DFT results

formula & symmetry & system & theory & result & experiment \\
\hline
Ga3Al3P2As4 & P3m1 & - & HSE06 & theoretical minimum direct band gap 1.801 eV; harmonic mean of the directional hole effective masses 0.249 m₀ & - \\
hexagonal-diamond Ge & P63/mmc & - & M06 & theoretical minimum direct band gap 0.857 eV & - \\
SnC & P42/mnm & - & HSE06 & theoretical minimum direct band gap 1.856 eV & - \\
cubic AlHfLiPt & F$\bar{4}$3m & - & HSE06 & theoretical minimum direct band gap 2.583 eV & - \\
trigonal As$_2$Be$_2$LiNa & P$\bar{3}$m1 & - & r2SCAN & theoretical minimum direct band gap 2.332 eV & - \\
tetragonal AlH$_5$Na$_2$ & P4/mmm & - & PBEsol & theoretical minimum direct band gap 1.951 eV & - \\
francium cesium iodide (FrCs$_{3}$I$_{4}$) & Cmmm & - & TASK & theoretical minimum direct band gap 6.857 eV & - \\
tetragonal HgNa$_2$O$_2$ & I4/mmm & -1.5% uniaxial strain parallel to [100] & GW (G0W0 from PBE) & theoretical minimum direct band gap 3.434 eV & - \\
zinc-blende BeS & F-43m & -1.5% biaxial strain in the (111) plane & r2SCAN & theoretical minimum direct band gap 5.938 eV & - \\
orthorhombic ordered In$_{0.5}$Ga$_{0.5}$P & Cmmm & at 1.5 GPa & B1WC & theoretical minimum direct band gap 1.899 eV & In0.5Ga0.5P (alloy, F-43m) at ambient pressure: band gap 1.9 eV (295 K) \\
NaSnBr3 & Cmc21 & +1.5% biaxial strain in the (010) plane & HSE06 & theoretical minimum direct band gap 3.170 eV & - \\
La2SeF2Cl2 & R-3m & +2.4% uniaxial strain along [1-100] & DD-r2SCANH+SOC & theoretical minimum direct band gap 4.558 eV & - \\
tetragonal Cl$_2$Fr$_2$K$_2$O & I4/mmm & - & r2SCAN & theoretical minimum direct band gap 1.396 eV & - \\
GaAlN2 & Cm & - & PBEsol & theoretical minimum direct band gap 2.886 eV & - \\
monoclinic Hf$_3$S$_8$Sr$_2$ & C2/m & - & rSCAN & theoretical minimum direct band gap 2.143 eV & - \\
trigonal NaRhTe$_2$ & P$\bar{3}$m1 & - & GW (G0W0 from r2SCAN) & theoretical minimum direct band gap 1.068 eV & - \\